DFT results

formula; symmetry; functional; atomic volume [Å^3/atom]; experiment
4Ha-TaSe2; -; r2SCAN+rVV10; 22.1; TaSe2 (P63/mmc): volume = 21.58 Å³/atom (diffraction)
rhombohedral Bi2CuK3Cs2; #160; DFT (PBEsol); 39.3; -
monoclinic K7RbH2Cl2Br4; #8; r2SCAN meta-GGA; 32.7; -
monoclinic Sn3Al3Ir4; #10; PET-OMat-S (machine-learned potential); 18.0; -
tetragonal Pd2BaGeAs; #139; PET-OMAD-S (machine-learned potential); 20.4; -
monoclinic Al2V5; #12; r2SCAN meta-GGA; 13.9; -
CsLuTe2; P63/mmc; r2SCAN meta-GGA; 38.3; -
ScCrW4; Cm; r2SCAN meta-GGA; 15.8; -
monoclinic PbCs2Br4; #12; HSE06 hybrid DFT; 41.4; -
monoclinic Al2GaInO6; #15; HSE06 hybrid DFT; 11.6; -
tetragonal CrTa4C4; #87; DFT (PBEsol); 11.4; -
Ni3Ti-type Pd3Zr; -; EAM (force field); 17.1; volume = 15.74 Å³/atom (diffraction)
In4S3Se3; Pm; r2SCAN+D3(BJ); 25.5; -
monoclinic AsPN2F4; #8; HSE06+D3; 14.7; -
tetragonal AuCuCs2Cl6; #139; r2SCAN+SOC; 28.3; -
orthorhombic Zn2MoTiZr2; #65; r2SCAN meta-GGA; 17.5; -